Simulation summary

- cubic Mn4Co4SbAs3 (P-43m): r²SCAN, at 300 K with vibrations V(300 K) from r2SCAN with phonon contributions 15.00 Å³ per atom
- orthorhombic Nd2Zn6SnGe2 (Amm2): r²SCAN, at 300 K with vibrations V(300 K) from r2SCAN with phonon contributions 19.80 Å³ per atom
- trigonal CaGa4As4 (P-3m1): r²SCAN, at 300 K with vibrations V(300 K) from r2SCAN with phonon contributions 23.14 Å³ per atom
- CaSnN2 (R-3m): r²SCAN, at 300 K with vibrations V(300 K) from r2SCAN with phonon contributions 13.22 Å³ per atom
- Tb4MgGa6Al6 (Im-3m): r²SCAN, at 300 K with vibrations V(300 K) from r2SCAN with phonon contributions 19.61 Å³ per atom
- tetragonal WRe4Al4 (I4/mmm): r²SCAN, at 300 K with vibrations V(300 K) from r2SCAN with phonon contributions 14.49 Å³ per atom
- orthorhombic CuZn10Mn13Te24 (C222): r²SCAN+rVV10, at 300 K with vibrations V(300 K) from r2SCAN with phonon contributions 29.58 Å³ per atom
- monoclinic CrTiO2N (Cc): r²SCAN, at 300 K with vibrations V(300 K) from r2SCAN with phonon contributions 10.11 Å³ per atom
- cubic MgNi2Al (Fm-3m): r²SCAN, at 300 K with vibrations V(300 K) from r2SCAN with phonon contributions 12.73 Å³ per atom
- 9R-Si: r²SCAN, at 300 K with vibrations V(300 K) from r2SCAN with phonon contributions 20.27 Å³ per atom [expt.: Si (Fd-3m): volume = 20.02 Å³/atom (298 K, diffraction)]
- tetragonal Be2GeO4 (I-4): r²SCAN, at 300 K with vibrations V(300 K) from r2SCAN with phonon contributions 9.20 Å³ per atom
- cubic LuYCo4 (F-43m): r²SCAN, at 300 K with vibrations V(300 K) from r2SCAN with phonon contributions 15.24 Å³ per atom
- cubic Ta3V2WC (Fd-3m): r²SCAN, at 300 K with vibrations V(300 K) from r2SCAN with phonon contributions 14.67 Å³ per atom
- orthorhombic YCoC (Pmmm): r²SCAN, at 300 K with vibrations V(300 K) from r2SCAN with phonon contributions 15.42 Å³ per atom
- elpasolite-type K2LiFeF6 (Fm-3m): r²SCAN, at 300 K with vibrations V(300 K) from r2SCAN with phonon contributions 13.15 Å³ per atom
- rhombohedral TmB2C (R-3m): r²SCAN, at 300 K with vibrations V(300 K) from r2SCAN with phonon contributions 10.99 Å³ per atom